Simulation summary

Calculations on tetragonal NaLuO2 (I41/amd) (under biaxial strain of +0.75% in the (001) plane) with optB88-vdW yield a mean atomic volume of 13.1 A^3/atom.

Calculations on hexagonal tin (Sn) (P63/mmc) with DFT (PBE) yield a mean atomic volume of 36.4 A^3/atom. As measured, Sn (I41/amd) has a volume of 27.06 Å³/atom (298 K, diffraction).

Calculations on tetragonal Li6NBr3 (I4/m) with DFT (PBE) yield a mean atomic volume of 18.0 A^3/atom. In experiments on Li6NBr3 (Fm-3m), the volume is 17.59 Å³/atom (diffraction).

Calculations on tetragonal BaPbHf2O6 (P4/mmm) (pressurized to 2.5 GPa) with DFT (PBEsol) yield a mean atomic volume of 14.0 A^3/atom.

Calculations on tetragonal PbSiC2 (P-4m2) with PBE+D3 yield a mean atomic volume of 13.9 A^3/atom.

Calculations on monoclinic MgCdCu2O4 (Pm) with DFT (PBEsol) yield a mean atomic volume of 12.3 A^3/atom.

With PET-OMAD-S (machine-learned potential), we obtain for spinel Y2CdS4 (Fd-3m) (-0.5% biaxial strain in the (001) plane) a mean atomic volume of 24.5 A^3/atom.

Calculations on orthorhombic BiSbS2I2 (Pmn21) (+1% [100] uniaxial strain) with DFT (LDA) yield a mean atomic volume of 28.0 A^3/atom.

With CHGNet 0.3.0+D3(BJ) (machine-learned potential), we obtain for orthorhombic TiF2Cl2 (Cmmm) (under biaxial strain of -0.5% in the (010) plane) a mean atomic volume of 22.9 A^3/atom.

Calculations on BaPbH6 (R-3m) (at 12 GPa) with MACE-MPA-0 (machine-learned potential) yield a mean atomic volume of 11.3 A^3/atom.

Calculations on CsPbBrI2 perovskite (P4/mmm) with DFT (PBEsol) yield a mean atomic volume of 46.0 A^3/atom. Measurements on CsPbBrI2 (P21/m) find a volume of 48.16 Å³/atom (295 K, diffraction).

Calculations on zincblende cadmium selenide with SevenNet-l3i5 (machine-learned potential) yield a mean atomic volume of 29.9 A^3/atom. As measured, CdSe (P63mc) has a volume of 28.05 Å³/atom (diffraction).

Calculations on TaWCo3Cu (R3m) with DFT (LDA) yield a mean atomic volume of 11.9 A^3/atom.

With TPSS, we obtain for CsCl-type TlBr (Pm-3m) a mean atomic volume of 31.9 A^3/atom. In the lab, it shows a volume of 31.52 Å³/atom (diffraction).

With PET-OMat-S (machine-learned potential), we obtain for orthorhombic Sc2GaYN4 (Imm2) a mean atomic volume of 12.1 A^3/atom.

Calculations on hexagonal HfMoN2 (P-6m2) with CHGNet 0.3.0 (machine-learned potential) yield a mean atomic volume of 10.7 A^3/atom.

With DFT (PBEsol), we obtain for trigonal Hg2SSe (P3m1) (under biaxial strain of -1.2% in the (0001) plane) a mean atomic volume of 26.9 A^3/atom.

Calculations on orthorhombic Ba3SrSn4O12 (Pmm2) (+2.4% [100] uniaxial strain) with DFT (PBEsol) yield a mean atomic volume of 14.0 A^3/atom.

Calculations on rhombohedral Al4NPAs2 (R3m) (pressurized to 6 GPa) with DFT (PBEsol) yield a mean atomic volume of 17.8 A^3/atom.

Calculations on orthorhombic SnGeO4 (Pnc2) with rigid-ion Morse (force field) yield a mean atomic volume of 10.6 A^3/atom.

Calculations on BaSrTi2O6 (P4/mmm) (-1.5% biaxial strain in the (001) plane) with DFT (PBE) yield a mean atomic volume of 12.4 A^3/atom.

With DFT (PBEsol), we obtain for trigonal Al3As2Sb (P3m1) (under biaxial strain of -1.5% in the (11-20) plane) a mean atomic volume of 24.7 A^3/atom.

Calculations on hexagonal MoCrTe4 (P-6m2) with rev-vdW-DF2 yield a mean atomic volume of 25.4 A^3/atom.

Calculations on orthorhombic sodium iron trifluoride (NaFeF3) (Cmcm) (opposite spins on successive (001) layers) with DFT (PBE) yield a mean atomic volume of 12.3 A^3/atom. As measured, NaFeF3 (Cmcm) has a volume of 11.95 Å³/atom (300 K, diffraction).